First-principles data

With PBEsol, we obtain for Mn2PtNi3 (P4/mmm) a net moment of 1.30 μB per atom.

With MGGAC, we obtain for MnPd2Si (Cmcm) a net moment of 1.08 μB per atom.

With MVS, we obtain for MnCo2Al4 (P4/mmm) (remark: not the ground state) a net moment of 0.47 μB per atom.

With EV93, we obtain for Mn$_{2}$Al$_{4}$GaGe (P$\bar{6}$m2, #187) (superlattice with 1/1 periodicity) a net moment of 0.19 μB per atom.

With r²SCAN-L, we obtain for tetrataenite (NiFe) a net moment of 1.62 μB per atom. Experiment gives Fe0.5Ni0.5 (alloy, Fm-3m) a saturation moment per atom of 1.69 μB (experimental value quoted from Swartzendruber et al.).

With MS1, we obtain for MoNi$_{3}$Cu$_{4}$ (P$\bar{4}$m2, #115) a net moment of 0.20 μB per atom.

Calculations on MnPtSe2S2 (P2/m) (4 + 4 superlattice) with rev-vdW-DF2 yield a net moment of 0.47 μB per atom.

With LDA, we obtain for Fe$_{3}$Co$_{2}$Ir$_{2}$Cu (P4/mmm, #123) (superlattice with 2/2 periodicity) a net moment of 1.51 μB per atom.

With PBEsol, we obtain for Sc2Ti2GaGe (P4mm) (1 + 1 superlattice) a net moment of 0.07 μB per atom.

With r²SCAN, we obtain for MnFeAl$_{4}$ (P4/mmm, #123) a net moment of 0.40 μB per atom.

With LDA, we obtain for Cs$_{2}$MnCdBr$_{6}$ (P$\bar{3}$m1, #164) (superlattice with 1/1 periodicity) a net moment of 0.50 μB per atom.

Calculations on Mn$_{2}$Ir$_{5}$Rh$_{5}$ (Pmmm, #47) (superlattice with 1/1 periodicity) with BEEF-vdW yield a net moment of 0.33 μB per atom.

With HSE06+D3(BJ), we obtain for HfTiI5Br (Amm2) (2 + 2 superlattice) (remark: doubtful) a net moment of 0.12 μB per atom.

With r²SCAN, we obtain for Fe$_{3}$CuBi$_{4}$Te$_{4}$ (Pm, #6) (remark: not the ground state) a net moment of 0.74 μB per atom.

With PBEsol+SOC, we obtain for Ti$_{2}$AgAu (Pmm2, #25) (superlattice with 3/3 periodicity) (remark: doubtful: the result may owe much to the strain of another method's geometry) a net moment of 0.49 μB per atom.

Calculations on Au2NiRhO4 (R-3m) (1 + 1 superlattice) with optB88-vdW yield a net moment of 0.12 μB per atom.

Calculations on V2Fe (I4/mmm) with LDA yield a net moment of 0.03 μB per atom.

Calculations on Ca$_{2}$Eu$_{2}$As$_{2}$O (I4/mmm, #139) (superlattice with 1/1 periodicity) with PBEsol+SOC yield a net moment of 1.99 μB per atom.

Calculations on CoFeMn<sub>4</sub>Ge<sub>2</sub> (#115) (superlattice with a 1 + 1 repeat) with PBEsol (remark: doubtful) yield a net moment of 0.63 μB per atom.

Calculations on CrFeCoRu (I$\bar{4}$m2, #119) (superlattice with 3/3 periodicity) with r²SCAN (remark: doubtful) yield a net moment of 0.64 μB per atom.

Calculations on In<sub>2</sub>Pd<sub>2</sub>Co<sub>2</sub>TiHf (#99) (superlattice with a 1 + 1 repeat) with v2-sregTM yield a net moment of 0.21 μB per atom.

With PBEsol, we obtain for GdIr$_{3}$C (Pm$\bar{3}$m, #221) a net moment of 1.40 μB per atom.

Calculations on MnSe (P63/mmc) with PBEsol (remark: not the ground state) yield a net moment of 1.93 μB per atom.

Calculations on FeCo$_{2}$Al (Fm$\bar{3}$m, #225) with TASK yield a net moment of 1.28 μB per atom. Experiment gives it a saturation moment per atom of 1.323 μB (L2_1 Heusler, partly disordered, SQUID magnetometry).